Simulation summary

We ran r2SCAN on AsO [No. 156] and found that its volume per atom is 24.9 Å³ per atom.
When Hf3NiPt2 [No. 63] is calculated with r2SCAN, the crystal density is 15.30 g/cm3, the ΔE vs. competing phases is 17 meV/atom and the cohesive energy is 6.81 eV per atom.
We ran r2SCAN+rVV10 on the (001) face of NiSnGe2As4 [No. 121] (spin-paired calculation) and found that its surface energy per unit area is 0.80 J/m2.
When WOs5Al7 [No. 107] is calculated with r2SCAN, the computed band gap is 0.00 eV.
When the (100) face of anticotunnite Mg2Si is calculated with RPBE, the N adsorption energy (RPBE) is 0.04 eV.
When Ba3PdAu2Al9 [P4/nmm] is calculated with r2SCAN, the surface energy of the most stable facet and termination is 0.37 J/m2 and the work function ϕ of the energetically favoured termination of the easiest-to-form crystal face is 2.02 eV.
When the (100) surface of ScClF2 [Cmmm] is calculated with HSE06, as a correction to r2SCAN+rVV10 (remark: about 0.8 eV less on a face of like energy), the ionization energy I from DFT-HSE06 is 10.03 eV and the HSE06 electron affinity of the most stable surface is 4.52 eV.
We ran r2SCAN on Ga3Al5Ge6SiAs9 [Cm] and found that its net spin moment is 0.00 μ_B/atom.
When YAu2 [No. 139] is calculated with r2SCAN+rVV10, the formation energy per atom is -0.91 eV per atom. Measurements on it find a formation enthalpy of -253.8 kJ/mol (high-temperature direct synthesis calorimetry).
We ran r2SCAN on MgB2C2 [No. 58] and found that its bulk modulus is 147 GPa.
When the (201) face of Pd4AgHg3 [No. 123] is calculated with r2SCAN, the work function φ is 4.64 eV.
We ran r2SCAN on ScV2O4 [No. 160] and found that its crystal density is 4.44 g/cm3 and its cohesive energy is 6.48 eV per atom.
When Ba4SiTeSe [No. 24] is calculated with r2SCAN+rVV10, the volume per atom is 37.1 Å³ per atom.
When Ta9W [No. 65] is calculated with r2SCAN+rVV10, the volume per atom is 18.0 Å³ per atom.
We ran r2SCAN+rVV10 on rock-salt YTe [No. 225] and found that its net spin moment is 0.00 μ_B/atom.
We ran r2SCAN+rVV10 on the (0001) face of NdAl3C3 [No. 160] (remark: may be polar) and found that its surface energy per unit area is 1.77 J/m2.